First-principles data

Compound, Space group, Case, Theory, Remark, Result, observed
MgSiO3 post-perovskite, Cmcm, -, DFT-HSE06, -, lowest optical phonon at the zone centre (negative if imaginary) 200.9 cm⁻¹, -
SrPt₄O₈, R3̄m, -, r²SCAN+rVV10, -, density of states within about 0.4 eV of the Fermi level 0.689 states/eV per atom, -
GaAl₃As₃Sb, R3m, -, GFN1-xTB (tight binding), -, bulk modulus 51 GPa, -
RbAlC₂O₆, R3̄, -, PET-OMat-S (machine-learned potential), -, bulk modulus 61 GPa, -
YPt₂In, Fm3̄m, -, SevenNet-0 (machine-learned potential), -, formation energy -0.91 eV/atom, -
OsInOCl4, C2/m, -, DFT-r2SCAN, doubtful: it includes the strain energy of another functional's geometry, formation energy -0.91 eV/atom, -
MgZn3Se3Te, P3m1, -1% biaxial strain in the (11-20) plane, DFT-HSE06, -, "calculated smallest direct gap 1.504 eV; energy relative to the unstrained cell 1.507 meV/atom; mean in-plane stress, positive in tension -0.949 GPa", -
VTe₄, P4/mcc, -, DFT-PBEsol, without LO-TO splitting, highest zone-center phonon frequency 252 cm-1, -
CaLaTi₄Ir₆, I4/mmm, -, PET-MAD-S 1.6 (machine-learned potential), -, shear modulus (Hill average) 59.67 GPa; Young's modulus (Hill average) 158.3 GPa; highest zone-centre vibration of the computed cell 311.3 cm⁻¹; energy of mixing from CaTi2Ir3 and LaTi2Ir3 in the P4/mmm structure -12.10 meV/atom; Poisson's ratio (Hill average) 0.327; longitudinal speed of sound in a polycrystal 4.332 km/s, -
Cs2RbAsF6, Fm-3m, -0.8% uniaxial strain along [110], PET-MAD-S 1.6 (machine-learned potential), -, lowest optical phonon at the zone centre (negative if imaginary) -66.51 cm⁻¹, -
GeGa2O4, Ama2, -, DFT (LDA), -, calculated band gap 3.25 eV, -
LiCuGa₂Se₄, I4̄2m, -0.5% uniaxial strain along [100], DFT-PBEsol, -, volume 21.9 Å³/atom, -
CsRbCa2As2, P4mm, -, PET-MAD-S 1.6 (machine-learned potential), -, elastic constant C44 7.55 GPa; Poisson's ratio (Hill average) 0.270; longitudinal speed of sound in a polycrystal 3.350 km/s; transverse speed of sound in a polycrystal 1.881 km/s; elastic Debye temperature 188.6 K, -
Hf₂Mn₃Ir, R3̄m, -3% biaxial strain in the (11-20) plane, AM05, not the ground state, net magnetic moment 0.83 μB/atom, -
Cs2AuBr, P4/mmm, on the lattice of Cs2AuCl, DFT-HSE06, -, calculated band gap 2.58 eV, -
La2Mn2O3S2, I4/mmm, -, LAK, -, calculated band gap 1.54 eV, -
PtNiAl₂, Cm, -, DFT-HSE06, doubtful: it includes the strain energy of another functional's geometry, formation energy -0.89 eV/atom, -
WNi3Cu2, P4/mmm, -, DFT-r2SCAN, -, formation energy 0.07 eV/atom, -
Mn₃Pt, Pm3̄m, +3% biaxial strain in the (110) plane, DFT-r2SCAN, -, net magnetic moment 2.89 μB/atom, -
ScAlO3 perovskite, Pnma, -, DFT-HSE06, -, volume 9.2 Å³/atom, "volume 9.30 Å³/atom (293 K, diffraction)"
CaBiS2Br, C2/m, -, r²SCAN+D3(BJ), -, mean electron effective mass 0.40 m_e, -
YNi₂Zn, P6₃/mmc, -, SevenNet-0 (machine-learned potential), -, lowest optical phonon at the zone centre (negative if imaginary) 74.40 cm⁻¹, -
Ta₂NbRe, Fm3̄m, -, DFT-HSE06, -, density of states within about 0.2 eV of the Fermi level 0.699 states/eV per atom; mean Fermi velocity 6.760 10⁵ m/s, -
ordered PbSi₀.₂₅Ge₀.₇₅, R3m, -, MACE-MPA-0 (machine-learned potential), -, bulk modulus 33 GPa, -
LaAg₂Pt₃, Cmmm, -, BEEF-vdW, -, density of states within about 0.2 eV of the Fermi level 0.382 states/eV per atom, -
CoCrO₃, R3̄, -, DFT-PBEsol, doubtful: the gap is so narrow that the bands may be inverted, mean electron effective mass 1.52 m_e, -
NaBeSb, P6₃/mmc, -, DFT-HSE06, -, calculated band gap 1.49 eV, -
AgCuIn2Te4, I-4, at 1 GPa, PET-OMat-S+D3(BJ) (machine-learned potential), without LO-TO splitting, highest zone-center phonon frequency 180 cm-1, -
SnPbGe₂Si₈, P1, -, DFT-PBEsol, doubtful: it relaxed to a cell whose proportions differ from the given one's by over 8%, bulk modulus 75 GPa, -
LiSO₃F, C2/m, -, HSE06+D3(BJ), -, formation energy -1.94 eV/atom, -
NiSn₄, I4/mmm, -, MACE-MPA-0 (machine-learned potential), -, lowest optical phonon at the zone centre (negative if imaginary) 18.53 cm⁻¹, -
ordered Mo₀.₇₅W₀.₂₅O₃, Cm, +1.2% biaxial strain in the (001) plane, PET-MAD-S 1.6 (machine-learned potential), -, volume 14.2 Å³/atom, -